Calculated properties

crystal	space group	system	method	remark	result	measured
IrNiO4	-	(001) film, about 10 Å thick (on the ordered crystal's own axes), with N for the outermost O	r²SCAN	-	DOS within ~0.2 eV of EF 0.309 states/eV per atom; degree of spin polarisation around EF 61.33 %; maximum site-projected spin moment 0.962 μB	-
Ni3PtTiSi3	Cmm2	-	HSE	doubtful: it includes the strain energy of another functional's geometry	formation energy referenced to the Cmm2 phases of Ni4TiSi3 and Pt4TiSi3 47.42 meV atom⁻¹	-
Zr5TaRu8Ga2	P2/m	-	PET-MAD-S 1.6 (machine-learned potential)	-	Debye temperature derived from elastic moduli 397.4 K	-
Pd2CdIn5	Amm2, orthorhombic	-	PET-OMat-S (machine-learned potential)	-	atomic volume 22 Å³/atom	-
V4AlSe8	F-43m, cubic	Ti(V), 1 out of 8	HSE	doubtful: the cells may be in different spin or electronic states, so their differences needn't come from the stated change	DOS within ~0.4 eV of EF 0.015 states/eV per atom; net spin magnetization integrated over the cell 13 μB; maximum site-projected spin moment 1.917 μB	-
Y3Mn3S8	R-3m, rhombohedral	neutral S(Mn) (6-fold site), 28 atoms per supercell	r²SCAN	not the ground state	DOS within ~0.4 eV of EF 0.157 states/eV per atom; degree of spin polarisation around EF 13.10 %; net spin magnetization integrated over the cell 24.85 μB; maximum site-projected spin moment 4.334 μB	-
BaH4P2O8	Pccn, orthorhombic	neutral v(H) (site 2 of 2), 60-atom supercell, elemental reference states	PBEsol+D3(BJ)	doubtful: it includes the strain energy of another functional's geometry	energy of formation 3.2 eV	-
Na6CrFeSi2C2O14	Pm	-	BEEF-vdW	not the ground state; doubtful: it includes the strain energy of another functional's geometry	formation energy referenced to the P21/m phases of Na3CrSiCO7 and Na3FeSiCO7 0.822 meV atom⁻¹	-
Sr2MgS3 (10-10)	P-3m1, trigonal	d_slab = 14.0 Å	r2SCAN+D3(BJ)	-	EA 2.5 eV	-
WCo	R-3m, rhombohedral	-	optB88-vdW	-	net spin moment 0.3 μ_B/atom	-
tetragonal strontium titanium trioxide	-	F(O) (6-fold site), 4.17% F doping	HSE	-	computed maximum gap around the Fermi energy 3.149 eV; computed HOMO-LUMO energy gap ΔEHL 0.000 eV	undoped SrTiO3 (perovskite, I4/mcm): band gap 3.26 eV (single crystal, 3 K, optical absorption)
stannite-type AZTS	-	I(S), 1 out of 16	r2SCAN+D3(BJ)-ATM	-	substitution energy E_sub 1.0 eV	-
Ga2B3N5	Cm	-	CAM-B3LYP	-	computed maximum gap around the Fermi energy 7.479 eV; computed HOMO-LUMO energy gap ΔEHL 7.479 eV	-
Mg2TaN3	-	(100)-oriented film, thickness ≈ 10 Å, indexed as {11-20} in the underlying hexagonal cell, Zn substituted for the outermost Mg	LDA	-	EA 3.9 eV	-
Ti4Ni7AgAl4	P-43m, cubic	-	SevenNet-0 (machine-learned potential)	-	highest Gamma-point phonon wavenumber of the calculated cell 322.9 cm^-1; formation energy referenced to the Fm-3m phases of TiAg2Al and TiNi2Al 24.34 meV atom⁻¹	-
D022 vanadium trialuminide	-	Zr(Al) (site 1 of 2), 1 out of 27	HSE	-	substitution energy E_sub 0.7 eV	-
Fe3Ge	Fm-3m	Cr substituting for Ge, 1 in 8	r²SCAN	doubtful	DOS within ~0.4 eV of EF 0.755 states/eV per atom; degree of spin polarisation around EF -53.24 %; net spin magnetization integrated over the cell 55.53 μB; maximum site-projected spin moment 2.773 μB	-
NiAu5Cu6	Cmmm, orthorhombic	neutral v(Au) (site 1 of 3), 36 atoms per supercell	HISS	-	DOS within ~0.4 eV of EF 0.210 states/eV per atom	-
YPdZn4	F-43m, cubic	Ta(Y), 1 out of 4	OFR2	-	DOS within ~0.4 eV of EF 0.432 states/eV per atom	-
Ni2Ag2Cu2Al9	P3m1, trigonal	-	r²SCAN	-	lattice parameter along the a axis 4.168 Å; unit-cell parameter c 15.14 Å	-
ordered Hf0.5Zr0.5NiGe2	P4mm, tetragonal	-	MS0	-	DOS within ~0.4 eV of EF 0.616 states/eV per atom	-
Pb4Se3Te	C2/m	neutral Te-on-Pb antisite (site 1 of 5), 32-atom cell, from the pure elements	r2SCAN+rVV10	-	energy of formation 2.2 eV	-
PdTl2F6	Fm-3m, cubic	In(Tl), 1 out of 8	LDA	doubtful: it includes the strain energy of another functional's geometry	substitution energy E_sub 0.4 eV	-
Hf4Zr3N8	C2/m, monoclinic	-	rev-vdW-DF2	-	DOS within ~0.4 eV of EF 0.202 states/eV per atom	-
TiPt5 (100)	Cmmm, orthorhombic	d_slab = 7.7 Å	r2SCAN+SOC	-	surface energy 2.3 J m⁻²	-
Ti4Rh2Pt2CuAg3Al4	I-42m, tetragonal	-	r2SCAN-L	doubtful: it includes the strain energy of another functional's geometry	formation energy referenced to the P-4m2 phases of Ti2RhPtCu2Al2 and Ti2RhPtAg2Al2 4.632 meV atom⁻¹	-
CsLi2H6N3	Cmcm, orthorhombic	-	HSE	-	computed maximum gap around the Fermi energy 3.616 eV; computed HOMO-LUMO energy gap ΔEHL 3.616 eV	-
Ca2BiSb (11-20)	R3m, rhombohedral	d_slab = 7.3 Å	MS-B86bl	-	IP 3.6 eV	-
YIrSn (001)	Pnma, orthorhombic	d_slab = 4.0 Å	r²SCAN	-	surface energy 1.2 J m⁻²	-
InGa5P6	R3, rhombohedral	Si(In), 1 out of 4	r²SCAN	-	mean distance between the dopant and its 4 nearest neighbours 2.295 Å; ΔV_atom/V_atom -1.275 %	-
La3RuIn (10-10)	P6_3/mmc, hexagonal	d_slab = 13.0 Å	r²SCAN	-	surface energy 0.6 J m⁻²	-
Mn6CN2	P-31m, trigonal	-	r²SCAN	-	DOS within ~0.2 eV of EF 0.533 states/eV per atom; degree of spin polarisation around EF -17.81 %; maximum site-projected spin moment 2.538 μB	-